Simulation summary

We ran DFT (PBEsol) on Cu1 In1 Ni1 Ti1 (F-43m, no. 216) (remark: without LO-TO splitting) and found that its top zone-centre optical mode is 225 cm⁻¹.

When C1 N2 Ta2 Zr1 (P3m1, no. 156) is calculated with HSE06 hybrid DFT (remark: without LO-TO splitting), the top zone-centre optical mode is 644 cm⁻¹.

We ran r2SCAN+D3(BJ) on HfPtSSe3 (P3m1) (remark: without LO-TO splitting) and found that its top zone-centre optical mode is 308 cm⁻¹.

We ran HISS on MgHgZn2Te4 (P-4m2) (remark: without LO-TO splitting) and found that its top zone-centre optical mode is 289 cm⁻¹.

We ran HSE06 hybrid DFT on C1 Sn1 Y1 Zr1 (P-3m1, no. 164) (remark: without LO-TO splitting) and found that its top zone-centre optical mode is 520 cm⁻¹.

We ran DFT (PBEsol) on AgGaGeSe4 (I-4) (+2.4% uniaxial strain along [100]) (remark: without LO-TO splitting) and found that its top zone-centre optical mode is 271 cm⁻¹.

We ran HSE06 hybrid DFT on Cu3 Ru1 (I4/mmm, no. 139) (remark: without LO-TO splitting) and found that its top zone-centre optical mode is 253 cm⁻¹.

When Cu1 K5 O4 (C2/m, no. 12) is calculated with r2SCAN meta-GGA (remark: without LO-TO splitting), the top zone-centre optical mode is 496 cm⁻¹.

When Cu1 Ir2 (I4/mmm, no. 139) is calculated with PET-OMAD-S (machine-learned potential) (remark: without LO-TO splitting), the top zone-centre optical mode is 225 cm⁻¹.

When Nb2BC (Amm2) is calculated with HSE06 hybrid DFT (remark: without LO-TO splitting), the top zone-centre optical mode is 623 cm⁻¹.

We ran GFN1-xTB (tight binding) on beta-Sn (I41/amd) (+1% uniaxial strain along [001], other dimensions held) (remark: without LO-TO splitting) and found that its top zone-centre optical mode is 206 cm⁻¹. When unstrained Sn (beta-Sn, body-centred tetragonal, I41/amd) is measured, the highest zone-centre phonon is 125.1 cm⁻¹ (300 K, Raman scattering).

When Ti$_{2}$ZnN MAX phase (biaxially strained by +2% in the (0001) plane) is calculated with PET-MAD-S 1.6 (machine-learned potential) (remark: without LO-TO splitting), the top zone-centre optical mode is 584 cm⁻¹.

When Au2 Ga2 Se1 Te3 (C2, no. 5) is calculated with DFT (PBEsol) (remark: without LO-TO splitting), the top zone-centre optical mode is 213 cm⁻¹.

We ran HSE06 hybrid DFT on Ga3 Si1 Sr1 (I4mm, no. 107) (remark: without LO-TO splitting) and found that its top zone-centre optical mode is 329 cm⁻¹.

When Hf1 Ta4 (C2/m, no. 12) is calculated with HSE06 hybrid DFT (remark: without LO-TO splitting), the top zone-centre optical mode is 146 cm⁻¹.

When Na2GeTeO6 (R-3) (on the lattice of Na2TiTeO6) is calculated with DFT (PBEsol) (remark: without LO-TO splitting), the top zone-centre optical mode is 729 cm⁻¹.

We ran PET-MAD-S 1.6 (machine-learned potential) on Cu1 Hg1 Li1 S4 Si1 (I-4, no. 82) (remark: without LO-TO splitting) and found that its top zone-centre optical mode is 501 cm⁻¹.

When Bi1 Mg1 O3 (R-3, no. 148) is calculated with r2SCAN+D4 (remark: without LO-TO splitting), the top zone-centre optical mode is 594 cm⁻¹.

When Hg4SSeTe2 (P-42m) is calculated with r2SCAN meta-GGA (remark: without LO-TO splitting), the top zone-centre optical mode is 220 cm⁻¹.

We ran DFT-LDA on Cd1 Hg1 Se4 Zn2 (Pmm2, no. 25) (remark: without LO-TO splitting) and found that its top zone-centre optical mode is 224 cm⁻¹.

We ran PET-OMat-S (machine-learned potential) on Au2 Hg1 Te2 (Pmmn, no. 59) (remark: without LO-TO splitting) and found that its top zone-centre optical mode is 137 cm⁻¹.

We ran DFT (PBEsol) on Au2 Cd1 Nb1 (P4/mmm, no. 123) (remark: without LO-TO splitting) and found that its top zone-centre optical mode is 191 cm⁻¹.

When ε-Cu$_{3}$Sn (Pmmn, no. 59) (biaxially strained by -0.8% in the (001) plane) is calculated with r2SCAN meta-GGA (remark: without LO-TO splitting), the top zone-centre optical mode is 226 cm⁻¹.

We ran GFN1-xTB (tight binding) on 3R-MoS$_{2}$ (+3% strain applied along the [11-20] axis) (remark: doubtful: it relaxed to a cell whose proportions differ from the given one's by over 8%; without LO-TO splitting) and found that its top zone-centre optical mode is 396 cm⁻¹. In experiments on unstrained MoS2 (P63/mmc), the highest zone-centre phonon is 470 cm⁻¹ (300 K, infrared reflectivity).

We ran r2SCAN meta-GGA on Cd2 S2 Te3 Zn3 (R3m, no. 160) (biaxially strained by +1.6% in the (0001) plane) (remark: without LO-TO splitting) and found that its top zone-centre optical mode is 309 cm⁻¹.

When B2 CoFe (Pm-3m) is calculated with HISS (remark: without LO-TO splitting), the top zone-centre optical mode is 284 cm⁻¹.

When Al1 Ta4 W5 (P4/mmm, no. 123) (+1% biaxial strain parallel to (001), zero out-of-plane strain) is calculated with SevenNet-0 (machine-learned potential) (remark: without LO-TO splitting), the top zone-centre optical mode is 305 cm⁻¹.

When B2NAs (P-4m2) (+1.6% uniaxial strain along [001]) is calculated with DFT (PBEsol) (remark: without LO-TO splitting), the top zone-centre optical mode is 827 cm⁻¹.

We ran HSE06 hybrid DFT on Sc3 Sn1 Te2 (Immm, no. 71) (remark: without LO-TO splitting) and found that its top zone-centre optical mode is 221 cm⁻¹.

We ran r2SCAN meta-GGA on ZnGa4P4S (R3m) (+1.5% biaxial strain in the (11-20) plane, other dimensions held) (remark: without LO-TO splitting) and found that its top zone-centre optical mode is 372 cm⁻¹.

We ran DFT (PBEsol) on Au2 La1 Zn3 (P6/mmm, no. 191) (remark: without LO-TO splitting) and found that its top zone-centre optical mode is 202 cm⁻¹.

We ran r2SCAN meta-GGA on Cl6 Cs1 Hg1 In1 (P312, no. 149) (remark: without LO-TO splitting) and found that its top zone-centre optical mode is 266 cm⁻¹.